Rb8PbSn3Te12 [C2, #5] / HSE06+D3 / calculated band-gap energy: 1.37 eV
Cu5AuGa2Al4O12 [P2/m, #10] / DD-r²SCANH with spin-orbit coupling / calculated band-gap energy: 3.27 eV
Ag4PbMg13In2Te20 [P1, #1] / hybrid DFT (HSE06) / calculated band-gap energy: 0.84 eV
La11AgTa4O28 [P2/m, #10] / r²SCANh / calculated band-gap energy: 1.57 eV
MgIn2SeS3 [P41, #76] / hybrid DFT (HSE06) / calculated band-gap energy: 1.74 eV
RbPb2BiSe4 [Pmm2, #25] / HSE06 with spin-orbit coupling / calculated band-gap energy: 0.18 eV
AgRhS2 [R-3m, #166], start: r²SCAN / GW (G₀W₀@r²SCAN) / calculated band-gap energy: 1.34 eV
In2WN4 [R-3] / hybrid DFT (HSE06) / calculated band-gap energy: 3.18 eV
Li3TaO4 [C2/m] / hybrid DFT (HSE06) / calculated band-gap energy: 6.04 eV; vs observed: Li3TaO4 (alloy, Fm-3m): band gap = 4.65 eV
Na3LiMo6Se8 [P-1, #2] / hybrid DFT (HSE06) / calculated band-gap energy: 1.82 eV
Zn2Sn3Ta2O13 [P-1] / DFT (r2SCAN) / calculated band-gap energy: 2.86 eV
NaRuO4 [I41/a, #88] / hybrid DFT (HSE06) / calculated band-gap energy: 1.48 eV
Tl2Zn5Te6 [P-4m2] / hybrid DFT (HSE06) / calculated band-gap energy: 0.86 eV
AlVN2 [P63/mmc, #194] / hybrid DFT (HSE06) / calculated band-gap energy: 1.29 eV
ZnGaAlGeN4 [P21] / hybrid DFT (HSE06) / calculated band-gap energy: 3.55 eV
Zr2N2Te [P42/nmc, #137] / hybrid DFT (HSE06) / calculated band-gap energy: 1.53 eV